Q: What does HSE06 give for RaSi6ON8 [Imm2]?
A: The calculated minimum direct band gap is 5.91 eV, the calculated Eg (with SOC) is 5.69 eV and the calculated minimum vertical band gap in the presence of SOC is 5.91 eV.

Task: estimate the r2SCAN result for double perovskite barium indium tantalate.
Answer: calculated minimum direct band gap 4.85 eV and calculated Eg (with SOC) 4.75 eV

Task: estimate the HSE06 result for NbSeCl3 [P2/c].
Answer: calculated minimum direct band gap 1.94 eV and calculated Eg (with SOC) 1.81 eV

Q: What does r2SCAN+rVV10 give for KSnCl3 [R3c]?
A: The calculated minimum direct band gap is 3.73 eV and the calculated Eg (with SOC) is 3.50 eV.

Q: What does HSE06 give for strontium zirconium oxide (SrZrO3) [P4mm]?
A: The calculated minimum direct band gap is 5.31 eV and the calculated Eg (with SOC) is 4.89 eV.

Q: What does HSE06 give for RbMgZnCl5 [C2/c]?
A: The calculated minimum direct band gap is 5.99 eV and the calculated Eg (with SOC) is 5.97 eV.

Q: What does HSE06 give for RbYbSb [P4/nmm]?
A: The calculated minimum direct band gap is 1.91 eV, the calculated Eg (with SOC) is 1.35 eV and the calculated minimum vertical band gap in the presence of SOC is 1.37 eV.

Q: What does r2SCAN give for Rb2KCmF6 [P21/c]?
A: The calculated minimum direct band gap is 4.23 eV.

Q: What does HSE06 give for RbNa2CrH6 [Pnnm]?
A: The calculated minimum direct band gap is 4.00 eV.

Q: What does HSE06 give for ZnBeS2 [Cm]?
A: The calculated minimum direct band gap is 4.52 eV and the calculated Eg (with SOC) is 4.47 eV.

Q: What does GW (G0W0 from r2SCAN) give for pyrite-type SiN2?
A: The calculated minimum direct band gap is 7.88 eV, the QP renormalization factor Z_VBM is 0.82 and the quasiparticle renormalization factor Z at the CBM is 0.84.

Task: estimate the HSE06 result for CsNa2TiCl6 [P1].
Answer: calculated minimum direct band gap 2.79 eV

Task: estimate the HSE06 result for LaY3(BO3)4 [R32].
Answer: calculated minimum direct band gap 6.45 eV and calculated Eg (with SOC) 6.38 eV

Task: estimate the HSE06 result for RbAg2Be2F7 [R32].
Answer: calculated minimum direct band gap 4.42 eV, calculated Eg (with SOC) 4.20 eV and calculated minimum vertical band gap in the presence of SOC 4.27 eV

Task: estimate the r2SCAN+rVV10 result for Sr4SbS2 [Cmcm].
Answer: calculated minimum direct band gap 0.47 eV and calculated Eg (with SOC) 0.41 eV

Task: estimate the r2SCAN result for CuGaMo2O8 [C2/c].
Answer: calculated minimum direct band gap 0.73 eV

Q: What does r2SCAN+rVV10 give for KBaCuBr4 [P21/m]?
A: The calculated minimum direct band gap is 2.86 eV.

Q: What does HSE06 give for germanium oxide (GeO2) [C2/c]?
A: The calculated minimum direct band gap is 5.34 eV and the calculated Eg (with SOC) is 5.19 eV.
Experiment gives GeO2 (rutile, P42/mnm) a band gap of 4.68 eV (10 K, optical absorption).

Task: estimate the r2SCAN+U result for K2HgPu3O12 [P-1].
Answer: calculated minimum direct band gap 1.58 eV and calculated Eg (with SOC) 1.24 eV

Q: What does HSE06 give for Au3F8 [P21/c]?
A: The calculated minimum direct band gap is 2.99 eV and the calculated Eg (with SOC) is 2.60 eV.

Task: estimate the HSE06 result for magnesium metaphosphate (MgP2O6) [C2/c].
Answer: calculated minimum direct band gap 7.89 eV and calculated Eg (with SOC) 7.89 eV

Q: What does r2SCAN+rVV10 give for C13H14N2O3S [P-1]?
A: The calculated minimum direct band gap is 2.66 eV.

Task: estimate the HSE06 result for Li3CuH4 [Pmn21].
Answer: calculated minimum direct band gap 3.40 eV and calculated Eg (with SOC) 3.24 eV

Task: estimate the r2SCAN result for K3RuO4F [I4/mcm].
Answer: calculated minimum direct band gap 1.39 eV